{"compound": "monoclinic coronene", "space_group": "No. 14", "experimental value": "C24H12 (P21/c): optical gap 2.8 eV (film, 100 nm, electron energy-loss spectroscopy)", "method": "rVV10", "calculated smallest direct gap [eV]": 2.427}
{"compound": "monoclinic Bi3SbO2S4", "space_group": "No. 8", "system": "at 1.5 GPa", "method": "HSE", "calculated smallest direct gap [eV]": 1.973}
{"compound": "monoclinic C7H8S", "space_group": "No. 4", "system": "at 6 GPa", "method": "DD-r2SCANH", "calculated smallest direct gap [eV]": 5.587}
{"compound": "trigonal CdYCsCl6", "space_group": "No. 149", "method": "r2SCAN0", "calculated smallest direct gap [eV]": 6.695}
{"compound": "hexagonal ordered Cd0.5Zn0.5S0.5Se0.5", "space_group": "No. 186", "system": "-1% biaxial strain in the (10-10) plane", "experimental value": "Cd0.5Zn0.5S0.5Se0.5 (wurtzite, P63mc): band gap 2.45 eV (film, 300 K, optical transmission)", "method": "HSE", "calculated smallest direct gap [eV]": 2.264, "energy relative to the unstrained cell [meV/atom]": 1.787, "mean in-plane stress, positive in tension [GPa]": -0.982}
{"compound": "triclinic SnC2N2S2", "space_group": "No. 2", "experimental value": "optical gap 3.37 eV (powder, diffuse reflectance)", "method": "HSE", "calculated smallest direct gap [eV]": 3.230}
{"compound": "hexagonal silicon disulfide", "space_group": "No. 182", "method": "HSE", "calculated smallest direct gap [eV]": 2.787, "hole mass (harmonic mean over directions) [m_e]": 0.816}
{"compound": "Sr2Ca2PBiO", "space_group": "I4mm", "method": "DD-r2SCANH", "calculated smallest direct gap [eV]": 1.767}